Simulation summary

cubic tin(IV) nitride (I-43d, No. 220) | HSE06@PBE | theoretical band gap 1.04 eV; vs experimental value: Sn3N4 (γ, spinel, Fd-3m): band gap = 1.55 eV
rhombohedral ordered NaCl0.8Br0.2 (R-3m, No. 166), ε_biax = -2.4% in the (0001) plane | DFT (LDA) | theoretical band gap 4.00 eV
tetragonal LuOs2Si2 (I4/mmm, No. 139), under biaxial strain of +3% in the (100) plane, other dimensions fixed | DFT-PBEsol | theoretical band gap 0.00 eV
Zn6SSe5 (R3) | PBE0 | theoretical band gap 3.31 eV
AgLaNb2O7 (I-4m2), at 10 GPa | DFT-PBEsol | theoretical band gap 0.25 eV
monoclinic ScIn3Ga2N6 (Cm, No. 8), at the lattice parameters of ScIn3Al2N6 | SCAN | theoretical band gap 1.19 eV
hexagonal TiSiC2 (P6_3mc, No. 186), at 5 GPa | DFT-PBEsol | theoretical band gap 0.93 eV
Ba2BiTaO6 (R-3) | SCAN | theoretical band gap 2.77 eV; vs experimental value: Ba2BiTaO6 (R-3): band gap = 3.2 eV (film, 40 nm, optical absorption)
orthorhombic Pb3HfTi2O9 (Cmmm, No. 65), at 8 GPa | DFT-PBEsol | theoretical band gap 1.98 eV
In2TeSe (R3m) | HSE06@PBE (remark: doubtful: the gap is so narrow that the bands may be crossed or inverted) | theoretical band gap 0.12 eV
rhombohedral ScBiAl2O6 (R3, No. 146), uniaxially strained by -1.6% along [0001] | PBE0 (remark: doubtful: the step to a band edge, which was taken from another method's bands, may not hold here) | theoretical band gap 4.89 eV
MoS2, sheet, +1.6% uniaxial strain in its plane, at right angles to a shortest lattice vector, other dimensions held | non-SCC DFTB+LJ (tight binding) | theoretical band gap 1.08 eV
tetragonal C5SnN8 (I-4, No. 82), at 9 GPa | DFT-PBEsol | theoretical band gap 1.15 eV
monoclinic ordered Ge0.75Si0.25 (Cm, No. 8), shear strain of +6.75% between the [001] and [010] directions | GFN1-xTB (tight binding) | theoretical band gap 0.00 eV
zinc-blende aluminium phosphide (F-43m, No. 216), uniaxially strained by +1.2% along [110] | HSE06@PBE | theoretical band gap 2.28 eV; vs experimental value: unstrained AlP (F-43m): band gap = 2.45 eV (300 K, indirect absorption edge)
AuPbO2 (P63/mmc) | PBEsol+SOC | theoretical band gap 0.00 eV